DFT results

* antiperovskite SnCa3O: HSE calculated maximum gap around the Fermi energy 0.437 eV, calculated highest occupied to lowest unoccupied eigenvalue gap 0.437 eV
* PtTeSe4 (P-1): r²SCAN (remark: doubtful: the gap is so narrow that the bands may be crossed or inverted) calculated electronic band gap 0.13 eV
* GaAlSSe2 (Cc): GGA-PBEsol (remark: doubtful: it relaxed to a cell whose proportions differ from the given one's by over 8%) conduction-band effective mass 0.19 m_e
* Ga5NiIr6, (001)-oriented film, ~13 Å thick ({110} of the parent cubic lattice), outermost Ga replaced by Al: r²SCAN magnetic moment 0.16 μB per atom
* IrTiGe (P-6m2): HSE density of electronic states g(E) within roughly 0.4 eV on either side of the Fermi level 0.500 states/eV per atom
* CuYCaTe3 (P2_1/m), (010)-oriented surface, 4.2 Å thick layer: PET-OMAD-S+D3(BJ) (machine-learned potential) surface energy per unit area 0.80 J/m^2
* Sc3Te4 (C2/m): HSE (remark: doubtful: it includes the strain energy of another functional's geometry) ΔH_f -1.45 eV atom⁻¹
* AlInScY (F-43m), (110)-oriented surface, 5.0 Å thick layer: r²SCAN+SOC electron work function 3.40 eV
* AlPdTi (P6_3/mmc): MACE-MPA-0 (machine-learned potential) elastic stiffness c44 30.49 GPa, ν_VRH 0.339, polycrystalline longitudinal sound velocity 5.409 km s⁻¹, transverse elastic wave velocity in the polycrystal 2.671 km s⁻¹, Debye temperature Θ_D from the average sound velocity 358.9 K
* Ti2Ge (P6_3/mmc): r²SCAN unit cell dimension a 4.492 angstrom, lattice parameter c 5.345 angstrom, crystallographic density D_x 5.987 g/cm^3, mean NN distance 2.620 angstrom, shortest interatomic contact 2.593 angstrom
* Sn2FeSrBa2O9 (P3m1): MACE-MPA-0 (machine-learned potential) Debye temperature Θ_D from the average sound velocity 435.2 K
* Rh2LaP2 (I4/mmm), neutral antisite P on the Rh sublattice (4-fold site), 30 atoms/cell: HSE density of electronic states g(E) within roughly 0.4 eV on either side of the Fermi level 0.285 states/eV per atom
* TaNO (C2/m), Pb dopant on a Ta site (next to 4 N and 2 O), substitution level 1/16: HSE calculated maximum gap around the Fermi energy 1.628 eV, calculated highest occupied to lowest unoccupied eigenvalue gap 1.628 eV, M_tot per cell 1 μB, largest atomic spin magnetic moment 0.646 μB [expt.: undoped TaNO (C2/m): optical gap 2.15 eV (roughly, at an unstated temperature)]
* ScW (P4/nmm), (110) surface, 9.1 Å film: HSE (remark: doubtful: it includes the strain energy of another functional's geometry) surface energy per unit area 1.89 J/m^2
* BeMgSe2 (I-42d), (110)-oriented surface, 8.0 Å thick layer: SevenNet-l3i5+D3(BJ) (machine-learned potential) surface energy per unit area 0.70 J/m^2
* Mn8Co4Si3Ge (P-43m): GGA-PBEsol density of electronic states g(E) within roughly 0.4 eV on either side of the Fermi level 0.731 states/eV per atom, spin polarisation of the electronic states near the Fermi level 67.89 %, largest atomic spin magnetic moment 2.582 μB
* AlAuNb (P-6m2), (11-20)-oriented surface, 13.1 Å thick layer: DFT-LDA electron work function 4.91 eV
* Pt2CuAl (Pmmm), Zn substituting for Cu, 1 in 8: r²SCAN (remark: doubtful) substitution energy -0.59 eV
* SnPd6Ca2 (P-3m1), (0001)-oriented surface, 6.0 Å thick layer: HSE electron work function 4.24 eV
* TiZrTe4 (P2/m), Sc dopant on a Zr site, substitution level 1/4: DFT-LDA (remark: doubtful: it includes the strain energy of another functional's geometry) substitution energy -0.41 eV
* Sr3Pd2As3 (Cmcm), (001) surface, 7.9 Å film: r²SCAN electron work function 4.12 eV
* Al3Ag2Sr (P6/mmm), neutral Al vacancy, vs. pure elements, 36 atoms/cell: PET-OMat-S (machine-learned potential) formation energy 0.89 eV
* CoRu2Mn3As3 (Amm2), (010)-oriented surface, 11.0 Å thick layer: GGA-PBEsol surface energy per unit area 1.90 J/m^2
* Nb2Lu5LaO14 (C2/m): r²SCAN (remark: doubtful) conduction-band effective mass 2.11 m_e